{"formula": "Ir₂MnAl", "sg": "Cmcm", "xc": "r²SCAN", "largest atom-resolved magnetic moment [μB]": 3.77, "magnetization [T]": 0.00, "absolute value of the spin polarization at EF [%]": 0.0, "E(lowest non-FM order) − E(FM) [meV per magnetic atom]": -38}
{"formula": "infinite-layer LaNiO₂", "xc": "r2SCAN linear response", "magnon band width W_mag (linear-response method) [meV]": 223, "linear-response Curie–Weiss temperature ΘCW [K]": -341, "spin-wave velocity vsw from linear-response theory [km s⁻¹]": 82.8}
{"formula": "AgInS2", "sg": "Pna21", "xc": "r²SCAN", "cell volume per atom [Å³/atom]": 24.6, "measured": "volume = 24.22 Å³/atom (diffraction)"}
{"formula": "LiSrP", "sg": "P63/mmc", "xc": "an optimally tuned hybrid with spin-orbit coupling", "computed band gap Eg [eV]": 2.33}
{"formula": "AlBO3", "sg": "C2/c", "xc": "r2SCAN0", "cell volume per atom [Å³/atom]": 7.5, "measured": "AlBO3 (R-3c): volume = 7.91 Å³/atom (diffraction)"}
{"formula": "Rb₃CoO₃(O₂)", "sg": "P2₁/m", "xc": "r2SCAN+U", "ρ [g/cm3]": 4.05}
{"formula": "K₂Mn₂V₉O₁₇", "sg": "P2₁/m", "xc": "r2SCAN+U", "remark": "the magnetic order is undecided", "largest atom-resolved magnetic moment [μB]": 4.01, "magnetization [T]": 0.22, "E(lowest non-FM order) − E(FM) [meV per magnetic atom]": -14}
{"formula": "barium thorium oxide (BaThO₃)", "sg": "I4/mcm", "xc": "r²SCAN", "cell volume per atom [Å³/atom]": 18.4, "measured": "BaThO3 (Pm-3m): volume = 17.98 Å³/atom (diffraction)"}
{"formula": "NbVI₆", "sg": "P-31m", "xc": "r2SCAN+rVV10", "cell volume per atom [Å³/atom]": 35.8}
{"formula": "ferric tellurite (Fe₂(TeO₃)₃)", "sg": "P6₃/m", "xc": "r2SCAN+U", "net magnetic moment μ [μB per atom]": 0.00}
{"formula": "Cs₂GaH₄I", "sg": "P4/nbm", "xc": "HSE", "computed band gap Eg [eV]": 5.29}
{"formula": "CoIBr", "sg": "P3m1", "xc": "r2SCAN+U+rVV10", "ρ [g/cm3]": 5.25, "energy above the lowest-energy combination of other phases [meV atom⁻¹]": 24}
{"formula": "Sb₂OCl₈", "sg": "P1", "xc": "r2SCAN+D4", "E_form [eV per atom]": -0.94}
{"formula": "ThAuIn", "sg": "P6₃mc", "xc": "GGA-PBE", "net magnetic moment μ [μB per atom]": 0.00}
{"formula": "Al(CO₃)(OH)", "sg": "Cc", "xc": "HSE", "cell volume per atom [Å³/atom]": 11.0}
{"formula": "Li₅Sn", "sg": "Cmcm", "xc": "r²SCAN", "net magnetic moment μ [μB per atom]": 0.15}
{"formula": "Sr2MnGaO5", "sg": "Ima2", "xc": "r²SCAN", "cell volume per atom [Å³/atom]": 13.3, "measured": "volume = 13.39 Å³/atom (diffraction)"}
{"formula": "ScCr2B4", "sg": "Immm", "case": "no spin", "xc": "r²SCAN", "cell volume per atom [Å³/atom]": 8.9}
{"formula": "GdAu₂Si₂", "sg": "I4/mmm", "xc": "GGA-PBE", "net magnetic moment μ [μB per atom]": 0.00}
{"formula": "Lu5Ir6Ge6", "sg": "Im-3m", "xc": "r²SCAN", "cell volume per atom [Å³/atom]": 17.9}
{"formula": "LiAuO₂", "sg": "Pmmm", "xc": "HSE", "computed Eg (direct) [eV]": 2.80}
{"formula": "Ba2PCl", "sg": "R-3m", "xc": "GGA-PBE", "ρ [g/cm3]": 3.94, "cohesive energy Ec [eV per atom]": 3.89, "measured": "density = 4.01 g/cm³ (anti-α-NaFeO2 type)"}
{"formula": "K2BiIO6", "sg": "Fm-3m", "xc": "GGA-PBE", "E_form [eV per atom]": -1.02}
{"formula": "MgCrO₃", "sg": "Pc", "xc": "r2SCAN+U+rVV10", "remark": "the magnetic order is undecided", "largest atom-resolved magnetic moment [μB]": 1.70, "magnetization [T]": 0.49, "E(lowest non-FM order) − E(FM) [meV per magnetic atom]": 0.7}
{"formula": "beta-tellurium(VI) oxide", "xc": "r2SCAN+U", "computed Eg (direct) [eV]": 1.98}
{"formula": "PdSnF8", "sg": "C2/m", "xc": "r²SCAN", "ρ [g/cm3]": 4.80, "energy above the lowest-energy combination of other phases [meV atom⁻¹]": 57, "cohesive energy Ec [eV per atom]": 3.37}
{"formula": "ScZrRu₂Ge₂", "sg": "P-62m", "xc": "GGA-PBE", "E_form [eV per atom]": -0.78}
{"formula": "RbLiF₂", "sg": "C2/c", "xc": "DD-r2SCANH with spin-orbit coupling", "Eg^dir − Eg (DD-r2SCANH) [eV]": 0.00}
{"formula": "CuFeO(AsO₄)", "sg": "Pnma", "xc": "r²SCAN", "largest atom-resolved magnetic moment [μB]": 3.70, "magnetization [T]": 0.00, "E(lowest non-FM order) − E(FM) [meV per magnetic atom]": -1}
{"formula": "CsH₄BO₄", "sg": "I-4", "xc": "GGA-PBE", "computed band gap Eg [eV]": 4.83}
{"formula": "iron trichloride (FeCl₃)", "sg": "Pnnm", "xc": "r2SCAN+rVV10", "largest atom-resolved magnetic moment [μB]": 3.88, "magnetization [T]": 0.00, "E(lowest non-FM order) − E(FM) [meV per magnetic atom]": -123, "measured": "FeCl3 (R-3): ordered moment = 4.3 μB (for Fe, 4.2 K)"}
{"formula": "ScZnAsS", "sg": "P63mc", "xc": "r²SCAN", "ρ [g/cm3]": 4.39, "cohesive energy Ec [eV per atom]": 4.08}